First-principles data

Formula, Space group, Case, Theory, Remark, Result, measured
L10 AuCu, P4/mmm, -0.8% uniaxial strain along [001], PET-OMat-S (machine-learned potential), -, strain-induced change in total energy 0.055 meV per atom; longitudinal stress in uniaxial tension (+) or compression (−) -0.151 GPa, -
GaIn3SbAs3, Amm2, "(100) biaxial strain, ε∥ = +3.6%, ε⊥ = 0", r²SCAN, -, lowest optical phonon frequency at Γ (imaginary shown as negative) 47.39 cm^-1, -
Ti3BC3, P4/mmm, -, HISS, -, single-crystal elastic constant C33 652.9 GPa; single-crystal elastic constant C44 168.0 GPa; ν (Hill average) 0.199; longitudinal wave velocity of the polycrystalline aggregate 10.44 km/s; aggregate shear-wave velocity VS 6.403 km/s; Debye temperature from elastic constants 988.0 K, -
K3Rb3OTe2, Fmm2, -, MS0, -, theoretical band gap 1.85 eV, -
chalcopyrite-type zinc tin antimonide, -, -, PBEsol+D3, -, V/N 31.0 Å³ per atom, -
VSTe, P-6m2, -, DFT-LDA, -, net magnetization 0.18 μ_B/atom, -
PoTe3Se8, C2, -, rVV10, -, conduction-band effective mass 0.08 m_e, -
AlInP2, R3m, -, r²SCAN+D3(BJ)+SOC, -, V/N 22.7 Å³ per atom, -
HgAg2SiSe2Te2, Fmm2, -, r²SCAN, -, "crystal density 6.179 g cm⁻³; average nearest-neighbour interatomic distance 2.501 angstrom; lattice parameter along the a axis 8.635 angstrom; b-axis length 8.778 angstrom; lattice parameter c 12.16 angstrom; ⟨dNN⟩ (Si site, 4-fold coordination) 2.414 angstrom", -
hexagonal WSi2, P6222, -0.5% uniaxial strain along [1-100], MACE-MPA-0 (machine-learned potential), without LO-TO splitting, highest Γ-point phonon frequency 431 cm^-1, "WSi2 (I4/mmm): highest zone-centre phonon 450 cm⁻¹ (film, Raman scattering)"
Ni2HfP2, P-3m1, -, MACE-MPA-0 (machine-learned potential), -, lowest optical phonon frequency at Γ (imaginary shown as negative) 122.4 cm^-1, -
NaSe2F2, C2/m, -, vdW-DF3-opt2, -, average DOS within approximately ±0.2 eV of the Fermi level 0.084 states/eV per atom, -
Rb2Ca2AsSb, P4mm, -, GGA-PBEsol, -, static k value 12.7, -
InAl5Ga2N8, Pm, -, GGA-PBEsol, -, enthalpy of formation -1.04 eV/atom, -
2H-CuYO2, -, (10-10)-plane biaxial strain: -0.8%, PET-OMat-S (machine-learned potential), -, strain-induced change in total energy 1.719 meV per atom; avg. in-plane stress (+ = tension) -2.229 GPa, -
ZrAg2In, P2/m, -, HSE, -, V/N 20.3 Å³ per atom, -
TaScN2O, Pmc21, -, r²SCAN, without LO-TO splitting, highest Γ-point phonon frequency 935 cm^-1, -
ScGe2SbS5, Cm, -, HSE12+SOC, -, theoretical band gap 1.86 eV, -
ZrBa2GeO6, P4/mmm, -, HSE, -, enthalpy of formation -2.79 eV/atom, -
BiHf2Sc2Sb, I4mm, -, TM, -, enthalpy of formation -0.59 eV/atom, -
ZnInGaZrN4, Pm, -, HSE, -, theoretical band gap 1.61 eV, -
Ac3KCs2Te6, C2/m, -, GGA-PBEsol, -, "direction-averaged optical dielectric constant 5.867; n_avg (long-wavelength limit, mean over directions) 2.422", -
TiBaLi2O4, I-42m, -, r²SCAN, -, static k value 11.1, -
molybdenum(IV) selenide, Pa-3, -, r²SCAN, -, net magnetization 0.68 μ_B/atom, -
MoVC, I-42d, on the lattice of TiVC, r²SCAN, -, average DOS within approximately ±0.4 eV of the Fermi level 0.711 states/eV per atom, -
BiTiS2, P-6m2, -, GGA-PBEsol, -, average DOS within approximately ±0.2 eV of the Fermi level 0.688 states/eV per atom; average Fermi velocity 4.003 10⁵ m/s; spin polarisation of the electronic states near the Fermi level -2.04 %; largest on-site spin moment 0.143 Bohr magnetons, -
Ga3La2Eu, P4/mmm, -, r²SCAN, -, net magnetization 1.17 μ_B/atom, -
CoNb2Si2, Immm, -, r²SCAN, -, enthalpy of formation -0.69 eV/atom, -
InIr2Ti, P4/mmm, -, r²SCAN, -, "average DOS within approximately ±0.2 eV of the Fermi level 0.452 states/eV per atom; average Fermi velocity 4.378 10⁵ m/s; Drude ħω_p (rms average over x, y and z) 4.185 eV; in-plane Drude plasma frequency 1.887 eV; Drude plasma frequency for light polarized along c 6.740 eV; orientation-averaged ρλ product 15.01 10⁻¹⁶ Ω m²", -
anti-Ruddlesden-Popper Sr4Sb2O, -, -, r²SCAN, -, V/N 30.8 Å³ per atom, -
SbAsOS2, Cmc21, -, rVV10, -, conduction-band effective mass 0.33 m_e, -
CuRhTi, I4mm, -, GGA-PBEsol, -, lowest optical phonon frequency at Γ (imaginary shown as negative) 178.2 cm^-1, -